Simulation summary

When Ga2AlB2P5 (Cm, #8) is calculated with HSE06, the theoretical lowest direct band-gap energy E_dir is 1.169 eV and the hole eff. mass (directional harmonic avg.) is 0.379 m_e. When CuPt-type InAlP2 (-3% biaxial strain in the (0001) plane, other dimensions held) is calculated with HSE06, the theoretical lowest direct band-gap energy E_dir is 2.659 eV, the E_strained − E_unstrained is 27.15 meV/atom and the ⟨σ∥⟩ (tension positive) is -6.555 GPa. Experiment gives Al0.5In0.5P (alloy, F-43m) a smallest direct gap of 2.69 eV (film, 5 K). We ran HSE06 on MgMoN2 (P63/mmc, #194) (+4.5% shear strain between [0001] and [11-20]) and found that its theoretical lowest direct band-gap energy E_dir is 2.380 eV. We ran HSE06 on ilmenite CdSnO3 (R-3, #148) and found that its theoretical lowest direct band-gap energy E_dir is 2.871 eV. As measured, CdSnO3 (R-3) has a band gap of 3.07 eV (ilmenite).